Simulation summary

Calculations on LuIn2Bi2As (space group P-6m2) (at 1 GPa) with PET-OMat-S (machine-learned potential) yield a V/N of 36.4 Å3/atom.

With LDA, we obtain for cubic perovskite ZrBaO$_3$ (remark: doubtful) a hole conductivity effective mass (directional harmonic mean) of 1.182 m₀.

Calculations on MoKCsF$_6$ (space group F$\bar{4}$3m, No. 216) (+0.8% uniaxial strain parallel to [111]) with LDA yield a lattice parameter a of 8.469 Å, a ρ$_{calc}$ of 4.177 g/cc, a mean nearest-neighbour distance of 2.176 Å, a smallest first-neighbour distance of fluorine of 1.944 Å, a longest F–neighbour distance in the first coordination sphere of 1.944 Å and an average Poisson strain of -0.281 %.

Calculations on zinc-blende CdS (space group F-43m) (-1.5% biaxial strain in the (001) plane) with r²SCAN+D3(BJ) yield a strain energy of 1.688 meV/atom and an average in-plane stress (σ$_{xx}$ + σ$_{yy}$)/2 (tensile > 0) of -0.703 GPa.

Calculations on NiIrRu (space group I4mm, No. 107) with PBE yield a calculated E$_g$ of 0.00 eV.

With r2SCAN, we obtain for TaLaO$_4$ (space group P$\bar{4}$m2, No. 115) (using the YTaO$_4$ cell parameters) a calculated E$_g$ of 1.92 eV.

With LAK, we obtain for MoZrK$_2$S$_6$ (space group P4/mmm, No. 123) (under 6 GPa pressure) (remark: doubtful) a density of states within about 0.2 eV of the Fermi energy of 0.375 states/eV per atom.

With WC, we obtain for PbCu$_4$P$_{10}$ (space group R3m, No. 160) (remark: doubtful: it includes the strain energy of another functional's geometry) an E$_f$ of -0.14 eV/atom.

Calculations on NaOH (space group Pbcm, No. 57) with PBEsol yield a V/N of 9.5 Å3/atom. Experiment gives NaOH (P21/m) a volume of 10.98 Å³/atom (diffraction).

With PBE, we obtain for Bi2O2Se (space group I4/mmm) (+1.5% uniaxial strain along [001], other dimensions held) a calculated minimum direct band gap of 1.304 eV.

Calculations on 1T-SnSSe (under 3 GPa pressure) with PBE+D3(BJ) yield a ΔV/V$_0$ of -7.250 %.

Calculations on Y2InGaO6 (space group P-6m2) with HSE06@PBE yield a calculated E$_g$ of 3.67 eV.

With PET-MAD-S 1.6 (machine-learned potential), we obtain for Co$_2$MoB$_4$ (space group Immm, No. 71) ((010) in-plane biaxial strain of +1.5%) a strain energy of 6.645 meV/atom and an average in-plane stress (σ$_{xx}$ + σ$_{yy}$)/2 (tensile > 0) of 8.690 GPa.

Calculations on Ta2Pt2S5Se3 (space group Pm) with PBE+D3(BJ) yield an E$_f$ of -0.61 eV/atom.

Calculations on B2 RuAl (space group Pm$\bar{3}$m, No. 221) with RPBE yield an E$_f$ of -0.62 eV/atom. Experiment gives RuAl (Pm-3m) a formation enthalpy of -124 kJ/mol (give or take 0.017, by direct synthesis calorimetry).

Calculations on InYAs2N4 (space group P-4m2) with PET-OMAD-S (machine-learned potential) yield an E$_f$ of -0.10 eV/atom.